optB86b-vdW predicts that an isolated sheet of 3R-MoS₂ (4 monolayers) (remark: doubtful) has an ionization energy of 5.47 eV. When MoS2 (2H monolayer, P63/mmc) is measured, the ionisation energy is 6.02 eV (monolayer, UPS).

DFT-PBE gives the orthorhombic KCNS (0 1 0) surface (9.9 Å thick layer) an ionization energy of 5.94 eV.

PBE+D3(BJ) predicts that a sheet of Sb4S3Se3 [Pm] (1 layer) (remark: doubtful) has an ionization energy of 5.45 eV.

TPSS predicts that the tetragonal ZrO₂ (1 0 0) surface (5.4 Å thick layer) has an ionization energy of 4.66 eV.